Calculated properties

HAlO₂ (No. 31) / PBEsol (remark: without LO-TO splitting) / ω_max(Γ) 1978 cm⁻¹; vs experimental value: HAlO2 (boehmite, orthorhombic, Cmc21): highest zone-centre phonon = 3290 cm⁻¹ (powder, 300 K, FTIR)
Ti₄CN₃ (No. 47) / PBEsol / density of electronic states g(E) within roughly 0.2 eV on either side of the Fermi level 0.386 states/eV per atom
In₂NP (No. 160), +2% biaxial strain in the (0001) plane / PBE / atomic volume 22 Å³ per atom
Sr₄Mg₃NiF₁₆ (No. 8) / r²SCAN / total magnetic moment per atom 0.1 Bohr magnetons per atom
KAlHf₂O₆ (No. 123) / SevenNet-0 (machine-learned potential) / atomic volume 13 Å³ per atom
InGa2AlO6 (R3), +1% uniaxial strain along [0001] / MACE-MPA-0 (machine-learned potential) / E_strain 0.782 meV per atom / axial stress under uniaxial loading (tensile positive) 2.416 GPa
ordered W₀.₅Mo₀.₅SSe (No. 187), -0.5% biaxial strain in the (0001) plane / PBE+D3(BJ) (remark: doubtful) / average ε_∞ 13.29
rutile SnO2 (P42/mnm), -2% uniaxial strain along [001] / SevenNet-l3i5+D3(BJ) (machine-learned potential) / atomic volume 12 Å³ per atom; vs experimental value: unstrained SnO2 (P42/mnm): volume = 11.92 Å³/atom (diffraction)
MnP-type FeP, +3% biaxial strain in the (010) plane, other dimensions held / PBEsol / max. atomic spin moment m_s 0.692 Bohr magnetons / E_strain 32.84 meV per atom / ⟨σ_∥⟩ (tension positive) 15.08 GPa; vs experimental value: unstrained FeP (MnP type, Pnma): ordered moment = 0.41 μB (for Fe, double helix)
ordered Cd₀.₂Zn₀.₈Te (No. 160) / SevenNet-l3i5+D3(BJ) (machine-learned potential) / enthalpy of formation -0.4 eV atom⁻¹
Li2BiAsO6 (R3) / MACE-MPA-0 (machine-learned potential) (remark: without LO-TO splitting) / ω_max(Γ) 594 cm⁻¹
LiPt₂In₃ (No. 160) / WC / density of electronic states g(E) within roughly 0.2 eV on either side of the Fermi level 0.410 states/eV per atom